Computed values

Within PET-OMat-S (machine-learned potential), Ta₂Nb₂AsP₃ (C2) (+2% uniaxial strain along [100]) is found to have a volume of 16.6 Å³ per atom.
Within PBE, Zn₂InN (Cmcm) is found to have a formation energy of 0.21 eV per atom.
Within PBEsol, ZnInPS (R3m) is found to have a density of 4.477 g/cm³, a mean distance to the nearest neighbour of 2.390 Å, a lattice constant a of 4.010 Å, a lattice constant c of 19.44 Å and a mean distance from the In site to its 4 nearest neighbours of 2.491 Å.
Fe (Im-3m) (started as Fmmm) was studied in WC, where its calculated band gap equals 0.00 eV. Experiment gives it a band gap of 0 eV (a metal, no gap).
Within RPBE, zinc-blende gallium bismide (F-43m) (-3% biaxial strain in the (110) plane) (remark: without LO-TO splitting) is found to have a highest zone-center phonon of 181 cm⁻¹.
LaTaO4 (I-4m2) was studied in PBE, where its calculated band gap equals 2.29 eV.
TiO₂ (titanium(IV) oxide) (P3₂21) was studied in PBE, where its calculated band gap equals 3.27 eV. Measurements on TiO2 (anatase, I41/amd) find a band gap of 3.2 eV.
Within PBE, Ti₃Nb₂N₅ (R-3m) (-3.6% biaxial strain in the (10-10) plane, other dimensions held) is found to have a density of states within about 0.2 eV of the Fermi level of 0.376 states/eV per atom, an energy relative to the unstrained cell of 62.68 meV/atom and a mean in-plane stress, positive in tension of -29.89 GPa.
Ti₂Pt₂GeSi (P-4m2) (-0.75% biaxial strain in the (001) plane) was studied in B3LYP, where its calculated smallest direct gap equals 2.040 eV.
Gd₂MnCoPb₂ (P-4m2) was studied in LDA (VWN), where its magnetic moment equals 2.99 μB per atom.
Within r²SCAN+rVV10, indium monoantimonide-I is found to have a shear modulus (Hill average) of 22.15 GPa, a Young's modulus (Hill average) of 57.09 GPa, an elastic constant C11 of 64.50 GPa, an elastic constant C12 of 35.25 GPa, an elastic constant C44 of 29.26 GPa and a Poisson's ratio (Hill average) of 0.289. As measured, InSb (F-43m) has a shear modulus of 22.1 GPa (isotropic average of measured elastic constants), a Young's modulus of 61.9 GPa (zincblende, isotropic polycrystal average), a C11 of 64.7 GPa (cubic), a C12 of 36.5 GPa (300 K), a C44 of 31.32 GPa (single crystal, 0 K, ultrasonic pulses) and a Poisson's ratio of 0.298 (isotropic average of measured elastic constants).
Within PBE0@PBE, a nanosheet of Sn₂PtSSe₅ (+1.5% biaxial strain in its plane) is found to have a calculated band gap of 2.43 eV.